{"compound": "Sr2RuPbO6", "space_group": "P4/mmm", "method": "GGA-PBE", "remark": "doubtful", "density of states N(E) averaged over approximately E_F ± 0.2 eV [states/eV per atom]": 0.195, "spin polarization around the Fermi energy [%]": -42.08, "maximum spin magnetic moment on a single atom [μB]": 1.921}
{"compound": "matlockite (PbFCl)", "method": "r²SCAN", "volume per atom [Å³/atom]": 20.4, "observed": "volume 20.40 Å³/atom (diffraction)"}
{"compound": "PZT 50/50 (Pb2ZrTiO6)", "space_group": "I4mm", "system": "+0.75% (001) biaxial strain", "method": "GGA-PBEsol", "calculated lowest direct band-gap energy E_dir [eV]": 2.499}
{"compound": "Sn2TiGeS4Se4", "space_group": "C2", "method": "SCAN", "CBM effective mass [m_e]": 0.86}
{"compound": "HTT lanthanum cuprate", "system": "+2.4% (110) biaxial strain", "method": "GGA-PBEsol", "density of states N(E) averaged over approximately E_F ± 0.2 eV [states/eV per atom]": 0.144, "energy difference ΔE with respect to the unstrained lattice [meV atom⁻¹]": 10.44, "mean in-plane normal stress in the tension-positive convention [GPa]": 5.342}
{"compound": "Zn4SSeTe2", "space_group": "Cm", "method": "GGA-PBEsol", "ΔH_f [eV per atom]": -0.52}
{"compound": "Cu6PbGa", "space_group": "Pmm2", "method": "SevenNet-l3i5 (machine-learned potential)", "ΔH_f [eV per atom]": 0.06}
{"compound": "ordered InP0.5As0.5", "space_group": "P-4m2", "method": "GGA-PBEsol", "remark": "without LO-TO splitting", "maximum zone-center phonon frequency (no LO-TO splitting) [1/cm]": 296}